Simulation summary

When tetragonal MoCrIr6 (P4/mmm) (-4.5% strain along [100], no Poisson relaxation) is calculated with DFT-PBEsol, the total magnetic moment per atom is 0.21 μ_B/atom.
When tetragonal V3NbCo2 (P4/mmm) is calculated with DFT-PBEsol, the total magnetic moment per atom is 0.43 μ_B/atom.
When BaVS3 (Pm-3m) (at 6 GPa) is calculated with mBEEF (remark: doubtful), the total magnetic moment per atom is 0.20 μ_B/atom.
We ran DFT-PBEsol on tetragonal Fe5Pt4Ni (P4/mmm) (-0.75% uniaxial deformation along [001]) and found that its total magnetic moment per atom is 1.61 μ_B/atom.
We ran DFT-HSE06 on tetragonal NpCuPO (P4/nmm) (+0.8% uniaxial deformation along [001]) and found that its total magnetic moment per atom is 0.75 μ_B/atom.
When tetragonal TiLiAu (I4mm) is calculated with DFT-PBEsol (remark: not the ground state), the total magnetic moment per atom is 0.22 μ_B/atom.
When L10 CoPt (under +1.12% shear between [100] and [001]) is calculated with DFT (LDA), the total magnetic moment per atom is 1.02 μ_B/atom. Experiment gives unstrained CoPt (P4/mmm) a net moment of 1.2 μB/atom.
When tetragonal Pd6NiAu (P4/mmm) (ferromagnetic (110) sheets with alternating magnetization) is calculated with DFT-PBEsol (remark: doubtful), the total magnetic moment per atom is 0.00 μ_B/atom.
We ran r2SCAN50 on monoclinic MgBeMn2Te4 (Cm) (+3% uniaxial deformation along [010]) and found that its total magnetic moment per atom is 0.00 μ_B/atom.
We ran OFR2 on orthorhombic Ru2IrCo3Ni2 (Pmmm) (ε_biax = -1.5% in the (001) plane) and found that its total magnetic moment per atom is 0.75 μ_B/atom.
We ran revTPSS on cubic nickel oxide (remark: not the ground state) and found that its total magnetic moment per atom is 0.99 μ_B/atom.
When tetragonal Mn2IrCo2PdGa2 (P-4m2) (at 4 gigapascals) is calculated with DFT-PBEsol, the total magnetic moment per atom is 1.13 μ_B/atom.